First-principles data

1. MgCu2-type ScNi$_2$: r²SCAN mean atomic volume 13.4 Å³ per atom [experiment: volume = 13.84 Å³/atom (diffraction)]
2. C$_5$N$_4$ (R3c): r2SCAN+rVV10 mean atomic volume 13.8 Å³ per atom
3. TiTaCr (Cmcm): r²SCAN mean atomic volume 15.8 Å³ per atom
4. Cr$_2$Ge$_3$O$_{10}$ (Cm): r2SCAN+rVV10 mean atomic volume 9.3 Å³ per atom
5. Sr$_2$CdPb (Fm-3m): r²SCAN mean atomic volume 33.6 Å³ per atom
6. Hf$_3$Ti$_2$N$_6$ (C2/m): r²SCAN mean atomic volume 11.5 Å³ per atom
7. CaLaMnC$_2$ (Pnma): r²SCAN mean atomic volume 17.4 Å³ per atom
8. Pb$_2$S (P4/nmm): r2SCAN+rVV10 mean atomic volume 27.8 Å³ per atom
9. Ba$_2$NiPdO$_5$ (P-1): r2SCAN+U mean atomic volume 16.1 Å³ per atom
10. Hf3WN6 (Cmc21), no spin: r²SCAN mean atomic volume 12.2 Å³ per atom
11. In$_3$SbS$_4$ (P4/mmm): r2SCAN+rVV10 mean atomic volume 22.7 Å³ per atom
12. NiAs-type chromium monotelluride (P6$_3$/mmc): r²SCAN mean atomic volume 23.8 Å³ per atom [experiment: volume = 21.31 Å³/atom (diffraction)]
13. Cs$_4$AgSb$_2$Cl$_{12}$ (P4/mmm): HSEsol mean atomic volume 30.1 Å³ per atom
14. Mg$_4$HfN$_4$ (Pnnm): r²SCAN mean atomic volume 13.1 Å³ per atom
15. ZnHfO3 (Imma): r²SCAN mean atomic volume 12.4 Å³ per atom
16. AgCrVSe$_4$ (Imma): r2SCAN+rVV10 mean atomic volume 21.4 Å³ per atom
17. ScWAs$_3$ (Cm): r2SCAN+rVV10 mean atomic volume 18.3 Å³ per atom
18. Ge$_2$O$_3$(TeO$_3$) (P31m): r²SCAN mean atomic volume 11.1 Å³ per atom
19. Sr$_2$SnWO$_6$ (P-1): r²SCAN mean atomic volume 15.0 Å³ per atom
20. monoclinic Sr2ZnGeS5 (#14): r2SCAN+rVV10 mean atomic volume 24.0 Å³ per atom
21. In2RuO5 (C2/m): r²SCAN mean atomic volume 12.6 Å³ per atom
22. GeSi$_2$Te$_5$ (P2$_1$/c): r2SCAN+rVV10 mean atomic volume 33.0 Å³ per atom
23. Cu$_2$ZnSnO$_4$ (C2/m): r2SCAN+rVV10 mean atomic volume 12.3 Å³ per atom
24. NiAs-type aluminum phosphide (P6$_3$/mmc): r2SCAN+rVV10 mean atomic volume 15.9 Å³ per atom